DFT results

## Na₃SbO₄ [No. 218], -1% (111) biaxial strain
r²SCAN results
reciprocal of the direction-averaged inverse hole effective mass: 3.108 m_0

## MnO [No. 166]
PBE results
largest on-site spin moment: 4.057 μB
experiment: ordered moment 4.61 μB (for Mn, 2 K, neutron powder diffraction)

## InAl5N5P [P3m1]
HSE03 results
calculated band gap: 0.00 eV

## KLaH₂ [No. 164]
PBEsol results
formation energy from the elements: -0.22 eV atom⁻¹

## CoAg₃ [No. 187], -1% (0001) biaxial strain
RPBE results
magnetization M: 0.45 Bohr magnetons per atom

## ReSSe, sheet, on the lattice of VSSe
r²SCAN results
work function: 4.76 eV

## ScTlMo₂O₈ [No. 164]
GLLB-SC results
reciprocal of the direction-averaged inverse hole effective mass: 1.608 m_0

## Tl₂Ga₂SeSTe₂, 2D sheet
PBEsol results
remark: doubtful
EA: 4.09 eV

## FeNi₂TeO₆ [No. 146]
PBE+U results
magnetization M: 0.41 Bohr magnetons per atom

## AuNiPdGe [No. 156]
LDA results
remark: doubtful: it includes the strain energy of another functional's geometry
formation energy from the elements: 0.03 eV atom⁻¹

## cubic perovskite LaNiO₃, under 3 GPa
WC results
calculated band gap: 0.00 eV
experiment: LaNiO3 (R-3c) at ambient pressure: band gap 0 eV (a metal, no gap)

## wurtzite ZnS, (0001) in-plane biaxial strain of +2%, no out-of-plane cell relaxation
Stillinger-Weber (force field) results
strain-induced change in total energy: 7.576 meV per atom
average in-plane stress (tensile positive): 2.974 GPa

## tetragonal PbTiO₃
r²SCAN+rVV10 results
formation energy from the elements: -2.64 eV atom⁻¹
experiment: formation enthalpy -1198.7 kJ/mol, or -2.4847 eV/atom (macedonite, 298.15 K)

## SnSi₂ [No. 156]
GFN1-xTB (tight binding) results
GH: 30.26 GPa
E_VRH: 78.89 GPa
stiffness matrix element C11: 107.9 GPa
stiffness matrix element C12: 42.51 GPa
stiffness matrix element C13: 42.29 GPa
stiffness matrix element C33: 135.1 GPa

## SrGaGeH [P3m1]
MACE-MPA-0 (machine-learned potential) results
GH: 32.44 GPa
E_VRH: 78.63 GPa
stiffness matrix element C11: 104.1 GPa
stiffness matrix element C12: 25.40 GPa
stiffness matrix element C13: 24.60 GPa
stiffness matrix element C33: 63.07 GPa

## CdSiNSb [No. 156], under 1 GPa
PBE+D3(BJ) results
atomic volume: 20.6 Å3/atom